C<sub>9</sub>H<sub>5</sub>F<sub>3</sub>MoO<sub>3</sub> (space group P1), at 8 GPa by r2SCAN+D3(BJ) (remark: without LO-TO splitting) → highest-frequency Γ mode without LO–TO splitting 3365 cm-1 [experimental value: C9H5F3MoO3 (P1) at ambient pressure: highest zone-centre phonon = 3126 cm⁻¹ (ATR infrared spectroscopy)]
NiMn2TiO6 (space group R3) by PBEsol (remark: without LO-TO splitting) → highest-frequency Γ mode without LO–TO splitting 613 cm-1